First-principles data

PET-OMat-S (machine-learned potential) run on cubic barium titanate, under biaxial strain of +2% in the (001) plane (remark: without LO-TO splitting) finished: highest zone-center phonon = 451 cm-1 [lab value: unstrained BaTiO3 (P4mm): highest zone-centre phonon 515 cm⁻¹ (single crystal, Raman)]
PBE run on Sr₂Mn₆As₅ in I4/mmm, no. 139 finished: lattice constant a = 4.051 Å, lattice constant c = 31.54 Å
PBEsol run on BAl₃As₄ in Amm2, no. 38, +3% equibiaxial strain in (100), other strain components zero finished: mean distance to the nearest neighbour = 2.321 Å, shortest distance from B to its first shell of neighbours = 2.201 Å, longest distance from B to its first shell of neighbours = 2.293 Å
LDA run on La3LuO6 in Cm finished: theoretical band gap = 3.77 eV
revPBE run on rock-salt titanium nitride in Fm-3m, no. 225 finished: bulk modulus = 265 GPa [lab value: bulk modulus 325 GPa (cubic)]
HSE06@PBE run on GeSi2S6 in C222 finished: theoretical smallest direct gap = 2.284 eV
optB88-vdW run on GeBiSbTe4, sheet (remark: doubtful) finished: electron affinity = 5.12 eV
PBE run on WV2S6, sheet, on the lattice of WMo2S6 finished: mean distance to the nearest neighbour = 2.362 Å, height between the outermost atoms = 3.099 Å, mean distance from the V site to its 6 nearest neighbours = 2.359 Å
PET-MAD-S 1.6 (machine-learned potential) run on TiTaRu2 in P4/mmm, +1% biaxial strain in the (001) plane, other dimensions held finished: energy relative to the unstrained cell = 3.329 meV/atom, mean in-plane stress, positive in tension = 3.443 GPa
PBEsol run on Pd₃Zn₃As₂ in Pmm2, no. 25 finished: volume = 15.0 Å³/atom
PET-OMat-S (machine-learned potential) run on Fe3CoPt3 in Cm finished: lowest optical phonon at the zone centre (negative if imaginary) = 77.77 cm⁻¹
PBEsol run on NbAl in P4/mmm finished: elastic constant C44 = 108.7 GPa
PBE run on Al₂Ir in I4/mcm, no. 140, fixed Al₂Cu cell finished: mean distance to the nearest neighbour = 2.542 Å, mean distance from the Ir site to its 10 nearest neighbours = 2.561 Å
PBE run on L12 MnPd₃ in Pm-3m, no. 221 finished: magnetic moment = 1.15 μB/atom
revPBE run on HfZrSnSe₆ in P3m1, no. 156 (remark: doubtful: it includes the strain energy of another functional's geometry) finished: formation energy = -0.95 eV/atom
CHGNet 0.3.0 (machine-learned potential) run on hafnium silicate in F-43m, no. 216 finished: volume = 23.3 Å³/atom [lab value: HfSiO4 (I41/amd): volume 10.73 Å³/atom (diffraction)]
PBEsol run on CaPbHfTiO₆ in Pm, no. 6 (remark: doubtful: the cell's symmetry or starting geometry may have kept it from a lower structure) finished: volume = 13.0 Å³/atom
r2SCAN run on Mg₂TiSiO₆ in R-3, no. 148, ordered R-3 structure with 100% unlike-atom pairs (remark: doubtful) finished: hole mass (harmonic mean over directions) = 2.655 m_e
HSE06@PBE run on LiSbTe₂ in R-3m, no. 166, under biaxial strain of -1% in the (0001) plane finished: theoretical smallest direct gap = 1.183 eV
MACE-MPA-0 (machine-learned potential) run on BST50 in Fm-3m, no. 225, at a pressure of 20 GPa finished: volume = 11.6 Å³/atom
PET-OMat-S (machine-learned potential) run on Hg2STe in P3m1, +1% uniaxial strain along [0001] finished: volume = 32.0 Å³/atom
HSEsol run on Pb₂CdS₂Se in P3m1, no. 156 finished: theoretical smallest direct gap = 1.018 eV
PBE run on ordered W₀.₅Mo₀.₅O₃, freestanding sheet, under an in-plane biaxial strain of +3% finished: theoretical band gap = 0.00 eV
PBEsol run on Cr2AgTe4 in Fd-3m, +0.5% biaxial strain in the (001) plane finished: magnetic moment = 0.78 μB/atom
PBEsol run on KCoNiIn₉ in P-6m2, no. 187, under biaxial strain of -2.4% in the (10-10) plane (remark: doubtful: the k-mesh, or the interpolation on it, may be too coarse) finished: density of states within about 0.4 eV of the Fermi level = 0.325 states/eV per atom
PBEsol run on InAlN2 in Cm, on the lattice of GaAlN2 finished: theoretical band gap = 1.84 eV [lab value: Al0.5In0.5N (alloy, wurtzite, P63mc): optical gap 2.56 eV (film, sputtered on sapphire, degenerate n-type 10^20-10^21 cm-3, Burstein-Moss shifted)]
PET-OMat-S (machine-learned potential) run on LiSrGaP₂ in I-4m2, no. 119 finished: elastic constant C44 = 12.17 GPa, Poisson's ratio (Hill average) = 0.288, longitudinal speed of sound in a polycrystal = 4.851 km/s, transverse speed of sound in a polycrystal = 2.647 km/s, elastic Debye temperature = 323.6 K
LDA run on AgAlSSe in Cc finished: volume = 21.9 Å³/atom
rev-vdW-DF2 run on W₂Mo₂Se₇Te in Pm, no. 6, under biaxial strain of -0.75% in the (100) plane finished: volume = 21.0 Å³/atom
PBEsol run on VTaSi₂ in Immm, no. 71 finished: density of states within about 0.2 eV of the Fermi level = 0.582 states/eV per atom, mean Fermi velocity = 5.492 10⁵ m/s
PBEsol run on lanthanum lutetium oxide in P3m1, no. 156 finished: volume = 14.3 Å³/atom
PBE run on MnFe₂Ni₂ in I4mm, no. 107, uniaxial strain ε = +1% along [001] finished: lattice constant a = 2.469 Å, lattice constant c = 17.78 Å, density = 8.698 g/cm³, mean distance to the nearest neighbour = 2.437 Å, shortest distance from Fe to its first shell of neighbours = 2.388 Å, longest distance from Fe to its first shell of neighbours = 2.533 Å